compound; symmetry; functional; volume [Å³/atom]; expt.
AgRh2Ir3As4Te8; #147; r2SCAN+rVV10; 21.4; -
Ruddlesden-Popper SrLa2Al2O7; -; DFT-r2SCAN; 12.1; -
Nb2VBi; #131; DFT-r2SCAN; 18.4; -
Ni3AlTe2; #194; r2SCAN+rVV10; 18.0; -
MgNiMnF6; #31; r2SCAN+U; 11.7; -
LiSbO3; #148; DFT-r2SCAN; 11.3; LiSbO3 (Pnna): volume = 10.78 Å³/atom (diffraction)
RuAsP3; #7; r2SCAN+rVV10; 16.2; -
Ni4In7SnO16; P2/m; r2SCANh; 12.4; -
Co3Ge; Fm-3m; DFT-r2SCAN; 11.3; -
BaSr2BiF4; #99; DFT-r2SCAN; 22.2; -
IrGe; #62; DFT-r2SCAN; 15.7; volume = 15.37 Å³/atom (diffraction)
Al2Ge2O7; C2/c; DFT-HSE06; 11.5; volume = 11.39 Å³/atom (diffraction)
Ba2BiAlS5; #62; DFT-r2SCAN; 27.5; -
BiAuTe3; #160; r2SCAN+D4; 28.9; -
SmTaO4; Cmc21; DFT-r2SCAN; 13.3; -
Ag2CoIO6; #146; r2SCAN+U; 12.5; -
ordered Mg0.5Cd0.5S; #122; DFT-HSE06; 24.0; -
ordered Zr0.875Ti0.125NbO3N; #1; DFT-HSE06; 11.0; -
MgAl3; #123; DFT-r2SCAN; 17.4; -
Pa4TiMo; #191; DFT-PBEsol; 20.2; -
Ca4PbTe5; #166; r2SCAN+rVV10; 32.5; -
Sc3Ge2Se3; #139; DFT-PBEsol; 19.9; -
Cu2ZnTiSe4; #121; DFT-r2SCAN; 21.9; -
Nb6V3O11; #164; r2SCAN+U; 12.4; -